Computed values

Task: estimate the DFT-PBEsol result for tetragonal MnFe (P4/mmm) (+2.4% strain along [001], no Poisson relaxation) (remark: doubtful).
Answer: mean NN distance 2.423 Å, smallest first-neighbour distance of iron 2.423 Å and maximum first-shell bond length around iron 2.455 Å

Task: estimate the MS2 result for rutile HfO2 (P42/mnm) (remark: doubtful: it includes the strain energy of another functional's geometry).
Answer: formation energy -3.48 eV per atom
Measurements on HfO2 (monoclinic, P21/c) find a formation enthalpy of -1144.7 kJ/mol, or -3.9547 eV/atom (298 K).

Task: estimate the DFT-PBE result for WN (P63/mmc).
Answer: mean density of states in a window of roughly ±0.2 eV centred on EF 0.408 states/eV per atom, average Fermi velocity 7.953 10⁵ m/s and relative energy E_rel vs. the WC-type polymorph -102.0 meV per atom

Q: What does DFT (LDA) give for 2H-WSe2 (P63/mmc)?
A: The atomic volume is 19.5 Å3/atom.
Experimentally, it has a volume of 20.15 Å³/atom (diffraction).